compound	space group	case	experimental value	functional	remark	theoretical smallest direct gap [eV]
Hf2 N2 Se1(100) surface	Immm	3.6 Å thick	-	DFT (PBEsol)	-	1.498
KSnH	P21/m	(010) surface, 11.4 Å film	-	sX-LDA	-	0.613
Cd4 Mg1 Se1 Te4(010) surface	Cm	6.8 Å thick	-	DFT (LDA)	-	1.563
I7 Nb3 Te1	P3m1	nanosheet, 1L nanosheet	-	r2SCAN+D3(BJ)	-	0.806
wolframite-type magnesium molybdate	-	-	MgMoO4 (C2/m): optical gap = 4.97 eV (the energy at which the edge's Urbach tails converge, from 100 to 500 K, by optical absorption, on a single crystal)	hybrid DFT (HSE06)	-	4.102
As1 Ba1 O6 V1(11-20) surface	P312	7.5 Å thick	-	hybrid DFT (HSE06)	-	3.271
pyrite-type GeN2	Pa-3	(001) surface, 7.0 Å film	-	DFT (r2SCAN)	-	1.919
As<sub>2</sub>O<sub>3</sub> (diarsenic trioxide)	C2	nanosheet, 3-layer stack	bulk As2O3 (monoclinic, P21/c): band gap = 4.0 eV	BEEF-vdW	-	4.205
Sc<sub>2</sub>Se<sub>3</sub> (scandium(III) selenide)	Fddd	-	band gap = 2.13 eV	hybrid DFT (HSE06)	-	1.480
O3 S1 Zn4	I-42m	-	-	HSE12s	-	2.647
Bi1 Ca1 Li1	Pnma	-	-	DFT (LDA)	-	0.459
AgF<sub>2</sub> (silver difluoride)	I4/mcm	(100) surface plane, 8.3 Å thick	bulk AgF2 (alpha-AgF2, Pbca): band gap = 2.2 eV (ceramic, spectroscopic ellipsometry)	hybrid DFT (HSE06)	-	0.981
CaPdBN	P4/nmm	(100) surface, 9.3 Å film	-	HISS	-	0.562
Ca2 Cd1 I6	C2/m	nanosheet, 2-layer stack	-	HISS	-	4.154
Ga1 In3 Te4(11-20) surface	R-3m	4.3 Å thick	-	HISS	-	1.200
Tl2Cu2SnSe4	Fmm2	(110) surface, 4.0 Å film	-	DFT (PBEsol)	-	0.973
Al2 As1 Cu1 Se2(100) surface	I-4m2	7.9 Å thick	-	HSE12	-	1.302
InAlN2	Pna21	(100) surface, 8.6 Å film	Al0.5In0.5N (alloy, wurtzite, P63mc): optical gap = 2.56 eV (film, sputtered on sapphire, degenerate n-type 10^20-10^21 cm-3, Burstein-Moss shifted)	TPSS	-	1.287
K1 N2 Ta1(110) surface	I-42d	4.1 Å thick	bulk K1 N2 Ta1 (Pbca): band gap = 2.5 eV (powder, diffuse reflectance)	hybrid DFT (HSE06)	-	1.974
GeO (germanium(II) oxide)	Pca2<sub>1</sub>	nanosheet, 2-layer stack	-	LAK	-	2.819
Cs2 H6 Na1 Sc1(110) surface	Fm-3m	12.5 Å thick	-	hybrid DFT (HSE06)	-	4.031
As4 B2 In3 P1(100) surface	Imm2	7.6 Å thick	-	HISS	doubtful	0.866
Pb1 S2 Sn1	-	(10-10) surface slab, ~8 Å slab cut parallel to {211} of the cubic parent structure, with Zn occupying the outermost Pb sites	-	hybrid DFT (HSE06)	-	0.994
BSe (boron monoselenide)	R-3m	nanosheet, 1L nanosheet	-	HSE06+D3(BJ)	-	4.348